Calculated properties

According to HSE06, K7NbAs4 (Pmn21, #31) has a cell parameter a of 10.30 Å, a unit cell dimension b of 9.183 Å and a c of 8.378 Å. Experiment gives it a = 10.192, b = 9.162, c = 8.306 Å (diffraction, on the paper's own axes).
According to r2SCAN, F substituting for O in Na2CdTiO4 (I-4) (1 in 16) has a cell parameter a of 5.093 Å, a c of 9.402 Å, a ⟨dNN⟩ at the dopant site of 1.937 Å and a relative change in volume per atom of 1.778 %.
At the PBEsol level, a Cl(Fe) center (site 2 of 2) in 6H-BaFeO3 (on 1 of 6 sublattice sites) shows a cell parameter a of 5.616 Å, a c of 14.02 Å, a mean distance between the dopant and its 6 nearest neighbours of 1.964 Å and a relative change in volume per atom of 4.927 %.
At the PBEsol level, cubic Laves phase YCo2 shows a cell parameter a of 7.061 Å. Measurements on it find a = 7.215 Å (diffraction).